With r2SCAN meta-GGA, we obtain for hexagonal GaTe [P63/mmc] a volume of 31.8 Å³/atom. In experiments on GaTe (C2/m), the volume is 29.94 Å³/atom (diffraction). With r2SCAN meta-GGA, we obtain for AgAl11O17 [P63/mmc] an energy of formation of -3.11 eV/atom. With r2SCAN meta-GGA, we obtain for Y23Al8RhO48 [P1] a net moment of 0.00 μB/atom. With HSE06+D3, we obtain for Mg3CdTe4 [I-42m] a calculated band gap of 3.00 eV. When Mg3CdTe4 (alloy, F-43m) is measured, the band gap is 2.8 eV (film). With HSE06 hybrid DFT, we obtain for Cu2BeGeS4 [I-42m] a calculated least direct gap of 1.62 eV and a calculated band gap with spin-orbit coupling of 1.53 eV. Calculations on Th$_{2}$C [No. 166] with r2SCAN+rVV10 yield a density of 10.71 g/cm³, a cohesive energy of 7.07 eV/atom and a states at Fermi level of 0.752 per eV per atom. With r2SCAN meta-GGA, we obtain for MnAlSi [No. 129] a shear modulus of 82 GPa and a Young's modulus of 204 GPa. Calculations on Rb$_{3}$Y$_{18}$Sn$_{4}$Se$_{17}$ [No. 12] with DFT (PBEsol) yield an energy of formation of -1.64 eV/atom. Calculations on the (0001) face of RbSbO$_{3}$ [No. 148] with r2SCAN+rVV10 yield a surface energy of 0.30 J/m2. Calculations on KH$_{2}$S$_{3}$ [No. 1] with r2SCAN+rVV10 yield a hole self-trapping energy of 0.70 eV and a depth of the self-trapped hole's level of 1.78 eV. With the study of a defect (r2SCAN+rVV10, against HSE06's band edges), we obtain for gold incorporated on the mercury sublattice (AuHg) in wurtzite-stannite Ag$_{2}$HgSnS$_{4}$ a defect's formation energy in mid-gap, under the growth that favours it of 0.89 eV. Calculations on LiCuO2 [Cmcm] with r2SCAN meta-GGA yield a net moment of 0.00 μB/atom. With r2SCAN+rVV10, we obtain for B2O4Zn [I-42d] a net moment of 0.00 μB/atom. Calculations on Sc$_{2}$AsS [No. 194] with r2SCAN meta-GGA yield a net moment of 0.00 μB/atom. With r2SCAN+rVV10, we obtain for CaCd$_{3}$S$_{4}$ [No. 31] a density of 3.99 g/cm³, an energy above competing phases of 94 meV/atom and a cohesive energy of 3.42 eV/atom. With r2SCAN meta-GGA, we obtain for HfTa$_{2}$C$_{3}$ [No. 63] a volume of 11.5 Å³/atom.